According to PBEsol, LiNa$_{2}$AsSe$_{4}$ (#82) has an atomic volume of 25.1 Å³ per atom. At the PET-OMAD-S+D3(BJ) (machine-learned potential) level, C$_{18}$H$_{12}$N$_{4}$ (#2) (external pressure of 0.5 GPa) shows an atomic volume of 9.8 Å³ per atom. Experimentally, C18H12N4 (P-1) at ambient pressure has a volume of 11.19 Å³/atom (295 K, diffraction). According to optB88-vdW, RbBaHgBi (F-43m) has an atomic volume of 40.1 Å³ per atom. According to BEEF-vdW, the chromium platinum cobalt phosphide CrPt$_{4}$CoP (#123) (remark: doubtful) has an atomic volume of 14.9 Å³ per atom. At the r2SCAN level, Cu$_{2}$SiS$_{2}$Se (#44) shows an atomic volume of 18.5 Å³ per atom. According to r2SCAN, intermetallic TaMn$_{2}$Ga (#225) has an atomic volume of 14.5 Å³ per atom. According to SG4, Sn3SiO8 (C222) has an atomic volume of 12.4 Å³ per atom. At the PET-OMAD-S+D3(BJ) (machine-learned potential) level, W3S2Se2Te2 (P3m1) (P3m1 order with 4% unlike pairs) shows an atomic volume of 19.9 Å³ per atom. At the PBEsol level, Pd3Mg7 (Im-3m) shows an atomic volume of 19.7 Å³ per atom. According to PET-OMat-S (machine-learned potential), Pt$_{2}$WS$_{4}$Te$_{2}$ (#12) has an atomic volume of 24.1 Å³ per atom. At the MACE-MPA-0 (machine-learned potential) level, CrPt9Ag2 (P4/mmm) shows an atomic volume of 15.6 Å³ per atom. According to PBEsol, ordered Sr$_{0.5}$Ca$_{0.5}$Bi$_{3}$ (#65) (ordered P4/mmm structure) has an atomic volume of 30.3 Å³ per atom.